First-principles data

L12 ScIr3, Nb substitutional on Sc (NbSc), 1 of 8 replaced by DFT (PBEsol) => mean density of states in a window of roughly ±0.4 eV centred on EF 0.883 states/eV per atom
Ag8Al in I4/mmm, (100) surface, 17.1 Å film by r2SCAN meta-GGA (remark: doubtful) => mean density of states in a window of roughly ±0.2 eV centred on EF 0.252 states/eV per atom
SrIr2In2 in I4/mmm, #139, Cd substitutional on In (CdIn), 1 of 10 replaced by OFR2 => mean density of states in a window of roughly ±0.4 eV centred on EF 0.507 states/eV per atom
Sc2GaTe in Cmcm by PET-OMat-S (machine-learned potential) => shear modulus (VRH average) 38.21 GPa, Hill Young's modulus EH 95.79 GPa, Voigt-Reuss-Hill Poisson ratio ν_VRH 0.253, polycrystalline longitudinal sound velocity 4.696 km/s, vt (polycrystal) 2.699 km/s, θD from elastic constants 315.1 K
Ti3MoCu2 in P4/mmm, (110) surface, 8.9 Å film by r2SCAN+SOC => surface formation energy 2.08 J m⁻²
MgPdF6 in R-3, #148 by DFT (PBEsol) => average volume per atom 12.2 A^3/atom; vs expt.: volume 12.06 Å³/atom (diffraction)
GaBN2 in P3m1, #156, (11-20) surface, film 8.6 angstroms in thickness by r2SCAN meta-GGA => CBM depth below vacuum 2.91 eV
PtAg4 in I4/m, #87 by r2SCAN+D3(BJ) => average volume per atom 16.4 A^3/atom
aluminum monoxycarbide (Al2CO) in I-42d, #122, (110) surface, film 4.7 angstroms in thickness by HSE06 hybrid DFT => calculated energy gap 1.33 eV
AgInS2 in Pna21, (100) surface, 10.5 Å film by vdW-DF2 => ionization energy 6.03 eV
Hf4ZrC2N3 in C2/m by optB88-vdW (remark: doubtful: it includes the strain energy of another functional's geometry) => E_f -1.79 eV per atom
MgCd4Se5 in I-4, #82, (100) surface, film 14.4 angstroms in thickness by HSE06 hybrid DFT => ionization energy 6.14 eV
TaOCl2Br in C2/m, neutral Ta vacancy, 30-atom cell, from the pure elements by MACE-MPA-0+D3(BJ) (machine-learned potential) => energy of formation 8.41 eV
MgCdSn2As4 in I-4, Zn substituting for Cd, 1 in 8 by HSE06 hybrid DFT => ΔE_sub -0.18 eV
SrAg4Ge2 in Cmmm, (100) surface, 11.0 Å film by PET-OMat-S (machine-learned potential) => surface formation energy 0.80 J m⁻²
Ba2TiS3Se in Immm, #71, (010) surface, film 12.2 angstroms in thickness by SG4 => CBM depth below vacuum 4.13 eV